compound	space group	system	method	remark	result	measured
YFe3Co2	P6/mmm	-	r2SCAN	-	mean atomic volume 14.5 Å^3/atom	-
orthorhombic KScO2	#33	-	r2SCAN	-	shear modulus 20 GPa; Young modulus 53 GPa	-
tetragonal Ag2WSe4	#121	-	r2SCANh	-	calculated minimum direct band gap 2.03 eV; bandgap calculated with spin–orbit coupling (SOC) 1.64 eV; theoretical density 5.99 g/cm³; E_compound − E_competing phases 47 meV per atom	-
hexagonal Y2TaGeC2	#194	-	r2SCAN	-	ΔEf -0.66 eV atom⁻¹	-
tetragonal Hf19Os25Ga11	#79	-	r2SCAN	-	net spin moment 0.00 μB/atom	-
tetragonal ZnBeO2	#92	-	HSE06	-	calculated minimum direct band gap 4.59 eV; theoretical density 4.74 g/cm³; E_compound − E_competing phases 61 meV per atom	-
orthorhombic HfSn2O6	#47	-	r2SCAN	-	K0 213 GPa	-
orthorhombic NiMnF8	#59	-	r2SCAN+rVV10	-	ΔEf -2.10 eV atom⁻¹	-
trigonal In5Os(BO3)6	#147	-	r2SCAN	-	K0 183 GPa	-
Gd7TaV7O29(BO3)	Cm	-	HSE06	the magnetic order is undecided	largest atomic magnetic moment 6.90 μB; μ0M 0.13 T; lowest energy among non-FM spin configurations, referenced to FM -1 meV per magnetic atom	-
MgZn3O4	P-4m2	-	HSE06	-	net spin moment 0.00 μB/atom	-
orthorhombic PbI2	#58	-	r2SCAN+rVV10	-	mean atomic volume 43.7 Å^3/atom	PbI2 (R-3m): volume 41.84 Å³/atom (diffraction)
Sc4O4(OH)2Se	R-3m	(0001) surface	r2SCAN+rVV10	-	ionization energy (IE) calculated with a semilocal XC functional 1.62 eV; electron affinity at the semilocal level 0.21 eV	-
BaPrAlTiO6	P4mm	-	r2SCAN	4f moments left out	net spin moment 0.00 μB/atom	-
rhombohedral Bi3In4Te7	#166	-	r2SCAN+rVV10	-	theoretical density 7.25 g/cm³; E_compound − E_competing phases 48 meV per atom; cohesive energy per atom 2.83 eV atom⁻¹; D(EF) 0.38 per eV per atom	-
triclinic Sr13YCu27PdO28	#1	-	B3LYP	-	mean atomic volume 15.8 Å^3/atom	-
rhombohedral YTa3C4	#166	(01-18) face	r2SCAN	-	molecular NH3 adsorption energy (DFT, r2SCAN) -1.01 eV	-
Sr14Sn3As12	R3	-	r2SCAN+rVV10	-	ΔEf -1.24 eV atom⁻¹	-
hexagonal Rh2BiTe	#187	-	r2SCAN	-	K0 132 GPa	-
cubic ZrRe12Tc12Ge4	#217	-	r2SCAN	-	theoretical density 14.46 g/cm³; E_compound − E_competing phases 111 meV per atom; cohesive energy per atom 6.45 eV atom⁻¹; D(EF) 0.66 per eV per atom	-
rhombohedral PbNb2S4	#166	(0001) face	r2SCAN+rVV10	-	work function Φ 6.05 eV	-
orthorhombic Lu3Co	#62	H_{i}	r2SCAN	-	Eb of one added H atom 0.92 eV; volume change on inserting one H atom 0.6 Å3; change in total magnetic moment of the cell on adding one H atom 0.02 μB	-
cubic NiCuAl2	#225	H_{i}	r2SCAN	-	Eb of one added H atom -1.13 eV; volume change on inserting one H atom 3.3 Å3	-
Ni3TeO6	R3	-	r2SCAN+U	-	net spin moment 0.00 μB/atom	-
stibiotantalite (TaSbO4)	-	-	r2SCAN	-	electronic contribution to the dielectric constant from r2SCAN 5.32	-
tetragonal NaNb9W4Se2	#123	-	r2SCAN	-	ΔEf -0.26 eV atom⁻¹	-
trigonal Fe2Ga3	#164	(11-20) face	r2SCAN	-	work function Φ 4.62 eV	-
triclinic Li13Zn11N12	#1	Vac_{N}^×, N-rich	r2SCAN	-	energy of formation 0.16 eV	-
monoclinic InGaI3	#14	-	r2SCAN+rVV10	-	calculated band-gap energy 2.39 eV	-
Sr3PbO4	Fmm2	-	an optimally tuned hybrid with spin-orbit coupling	-	calculated band-gap energy 3.30 eV	-
hexagonal AgCu3O4	#187	-	r2SCAN	-	theoretical density 6.73 g/cm³; E_compound − E_competing phases 63 meV per atom; cohesive energy per atom 3.82 eV atom⁻¹	-
hexagonal La3NiInS7	#173	-	r2SCAN	-	net spin moment 0.00 μB/atom	-